DFT results

Task: estimate the SevenNet-l3i5 (machine-learned potential) result for TiMo in Cmmm.
Answer: lowest optical phonon at the zone centre (negative if imaginary) 108.0 cm⁻¹

Q: What does PBE give for a freestanding sheet of SnTaTe4?
A: The lowest optical phonon at the zone centre (negative if imaginary) is 14.47 cm⁻¹.

Task: estimate the revPBE+D3(BJ) result for 1T-SnSe2 in P-3m1 (+2.4% (0001) biaxial strain).
Answer: lowest optical phonon at the zone centre (negative if imaginary) 136.1 cm⁻¹

Q: What does PBEsol give for Ca3SbN in Pm-3m?
A: The lowest optical phonon at the zone centre (negative if imaginary) is 108.2 cm⁻¹.

Q: What does rev-vdW-DF2 give for zinc-blende GaSb in F-43m (+1.5% uniaxial strain along [111])?
A: The lowest optical phonon at the zone centre (negative if imaginary) is 199.7 cm⁻¹.

Q: What does PBE give for ordered Zr0.5Hf0.5N in P4/mmm?
A: The lowest optical phonon at the zone centre (negative if imaginary) is 171.7 cm⁻¹.

Q: What does PBEsol give for β-Si3N4 ((10-10) in-plane biaxial strain of -2.4%, no out-of-plane cell relaxation)?
A: The lowest optical phonon at the zone centre (negative if imaginary) is 163.1 cm⁻¹ and the mean electronic relative permittivity is 4.260.
Experimentally, unstrained Si3N4 (P63/m) has an electronic permittivity of 4.

Task: estimate the SevenNet-l3i5 (machine-learned potential) result for Zn2SnSe2Te in P-3m1.
Answer: lowest optical phonon at the zone centre (negative if imaginary) -70.84 cm⁻¹

Q: What does SevenNet-l3i5 (machine-learned potential) give for TiLa2SrO6 in R32?
A: The lowest optical phonon at the zone centre (negative if imaginary) is -238.8 cm⁻¹.

Task: estimate the LDA result for ordered InP0.5As0.5 in Pmn2_1.
Answer: lowest optical phonon at the zone centre (negative if imaginary) 50.54 cm⁻¹

Task: estimate the LDA result for PbO in Pmn21 (-0.8% biaxial strain in the (010) plane) (remark: doubtful).
Answer: lowest optical phonon at the zone centre (negative if imaginary) 53.30 cm⁻¹

Q: What does PET-OMat-S (machine-learned potential) give for MoW3GeSi7 in Amm2?
A: The lowest optical phonon at the zone centre (negative if imaginary) is 128.2 cm⁻¹.